SrCaNd₂Co₄ (#6) by r²SCAN => ρ_calc 5.18 g/cm³, energy above the convex hull of competing phases 61 meV per atom, DOS(EF) 0.47 per eV per atom
crocoite (PbCrO₄) by r2SCAN+rVV10 => mean atomic volume 14.3 A^3/atom; vs lab value: volume = 14.62 Å³/atom (diffraction)
Nb₂OS₂ (#139) by r2SCAN+rVV10 => magnetic moment per atom 0.00 μB/atom
CoIr(10-11) surface (#194) by r²SCAN => E_surf 2.51 J/m^2
Mg₂VO₃(10-13) surface (#164) by r2SCAN+U (remark: may be polar) => E_surf 1.60 J/m^2
Pt₂Au₂IrO₅ (#131) by r²SCAN => magnetic moment per atom 0.00 μB/atom
Sr₃LaScN₄ (#1) by r²SCAN => ρ_calc 4.81 g/cm³, energy above the convex hull of competing phases 33 meV per atom, cohesive energy (E_coh) 4.78 eV per atom
La₅Ni₂(11-1) surface (#15), spin polarization neglected by r²SCAN => WF 2.71 eV